Calculated properties

Crystal & Symmetry & System & Theory & Remark & Result & measured \\
\hline
TiSi$_3$O$_8$ & No. 10 & (001) plane strained biaxially by +1.5% & GW (G0W0 from PBE) & - & computed energy gap 3.33 eV & - \\
ZrMnPt$_2$ & No. 123 & - & WC & - & average volume per atom 15.6 Å³ per atom & - \\
AuZn$_2$Ag & No. 123 & - & SCAN & - & E$_f$ -0.15 eV atom⁻¹ & - \\
CaLa$_2$Zn$_6$ & No. 191 & - & r2SCAN meta-GGA & - & average volume per atom 22.5 Å³ per atom & - \\
ordered Cd$_{0.625}$Mg$_{0.375}$S$_{0.875}$Te$_{0.125}$ & No. 8 & - & GW (G0W0 from r2SCAN) & - & computed direct gap E$_g$,dir 2.732 eV; median ħω of optical transitions 7.296 eV & - \\
ZrHf$_2$S & No. 63 & - & optB88-vdW & doubtful: it includes the strain energy of another functional's geometry & E$_f$ -0.83 eV atom⁻¹ & - \\
Fe$_2$Pd$_3$Ni$_3$ & No. 47 & - & EAM (force field) & - & lowest optical phonon frequency at Γ (imaginary shown as negative) 106.8 cm-1 & - \\
BAl$_4$P$_4$As & No. 160 & - & PET-OMat-S (machine-learned potential) & - & compression modulus 85 GPa & - \\
AuCu4NiSn2 & Amm2 & - & r2SCAN meta-GGA & doubtful: it includes the strain energy of another functional's geometry & E$_f$ 0.02 eV atom⁻¹ & - \\
Pb$_2$CdS$_2$Se & No. 44 & - & GGA-PBEsol & without LO-TO splitting & ω$_{max}$(Γ) 228 cm-1 & - \\
FeRh2Al3 & P4/mmm & +5.4% shear strain between [100] and [001] & WC & - & density of electronic states g(E) within roughly 0.2 eV on either side of the Fermi level 0.516 states/eV per atom & - \\
ZrHfGaC & No. 156 & - & MACE-MPA-0 (machine-learned potential) & - & E$_f$ -0.78 eV atom⁻¹ & - \\
C$_4$H$_{10}$Br$_2$CuN$_{10}$ & No. 2 & - & rVV10 & doubtful & direction-averaged hole mass m$_h$ (harmonic mean) 5.340 m_e & - \\
AsS$_2$ & No. 12 & -1% [010] uniaxial strain & evGW0@PBEsol & - & computed direct gap E$_g$,dir 1.863 eV & - \\
ordered HfRuSi$_{0.5}$Ge$_{1.5}$ & No. 38 & lattice fixed to that of Hf$_2$Ni$_2$SiGe$_3$ & HSE06 hybrid DFT & - & density of electronic states g(E) within roughly 0.2 eV on either side of the Fermi level 0.403 states/eV per atom & - \\
Li$_2$NbVSe$_4$ & No. 187 & - & r2SCAN-L & - & E$_f$ -1.09 eV atom⁻¹ & - \\
scheelite-type KTcO4 & I41/a & - & GGA-PBEsol & - & a-axis length 5.654 Å; c lattice constant 12.59 Å; density ρ 3.316 g/cc; average nearest-neighbor distance 1.890 Å; shortest center-to-vertex distance in the O coordination polyhedron 1.713 Å; distance from O to its farthest first-shell neighbor 1.713 Å & a = 5.654 Å (scheelite, X-ray diffraction) \\
KBrF$_6$ & No. 166 & - & DFT-LDA & doubtful: the cell is unstable against strain in DFT & c$_{11}$ 63.12 GPa; c$_{12}$ 28.28 GPa; c$_{13}$ 16.93 GPa; c$_{33}$ 60.30 GPa; c$_{44}$ -4.71 GPa & - \\
Fe$_3$Mn$_2$ & No. 139 & - & r2SCAN+rVV10 & - & density of electronic states g(E) within roughly 0.2 eV on either side of the Fermi level 0.983 states/eV per atom; DOS spin polarization near E$_F$ 48.91 %; highest spin magnetic moment among all atomic sites 2.500 μB & - \\
Pt$_2$Cu$_3$Al$_5$ & No. 123 & - & mBEEF & doubtful: it includes the strain energy of another functional's geometry & E$_f$ -0.64 eV atom⁻¹ & - \\
Ta$_4$Os & No. 87 & - & r2SCAN meta-GGA & - & compression modulus 241 GPa & - \\
alpha-Ti & No. 194 & - & r2SCAN meta-GGA & - & computed energy gap 0.00 eV & band gap 0 eV (a metal, no gap) \\
CoAgCu$_6$ & No. 25 & - & HSE06 hybrid DFT & - & E$_f$ 0.10 eV atom⁻¹ & - \\
ordered In$_{0.625}$Ga$_{0.375}$Te$_{0.5}$Se$_{0.5}$ & No. 156 & P = 6 GPa & r2SCAN+D3(BJ) & - & computed energy gap 0.53 eV & - \\
L12 TiPd3 & Pm-3m & - & EAM (force field) & - & Hill-averaged shear modulus G$_H$ 33.93 GPa; Young's modulus (Voigt–Reuss–Hill average) 94.31 GPa; c$_{11}$ 164.7 GPa; c$_{12}$ 131.3 GPa; c$_{44}$ 54.39 GPa; ν$_H$ 0.390 & - \\
LiCuGa$_2$Se$_2$S$_2$ & No. 5 & - & r2SCAN meta-GGA & - & E$_f$ -0.88 eV atom⁻¹ & - \\
CO$_2$ & No. 136 & - & rVV10 & - & c$_{33}$ 15.19 GPa; c$_{44}$ 8.33 GPa; ν$_H$ 0.301 & CO2 (Pa-3): Poisson's ratio 0.26 (80 K) \\
Fe$_4$ZnGa & No. 12 & parallel spin configuration & DFT-LDA & - & average volume per atom 11.3 Å³ per atom & - \\
Ni$_7$Cu$_2$ & No. 162 & P = 4 GPa & GGA-PBEsol & - & volume change -1.765 % & - \\
Ge$_6$SSe$_3$Te$_2$ & No. 156 & - & GGA-PBEsol & - & average volume per atom 22.7 Å³ per atom & - \\
ordered Cd$_{0.5}$Hg$_{0.5}$SiP$_2$ & No. 82 & lattice fixed to that of MgHgSi$_2$P$_4$ & HSE06 hybrid DFT & - & average electron effective mass 0.41 m_e & - \\
21H-SiC & P3m1 & +3% biaxial strain in the (0001) plane, other dimensions held & HSE06 hybrid DFT & - & computed direct gap E$_g$,dir 3.644 eV & unstrained SiC (cubic, F-43m): smallest direct gap 6.0 eV (300 K) \\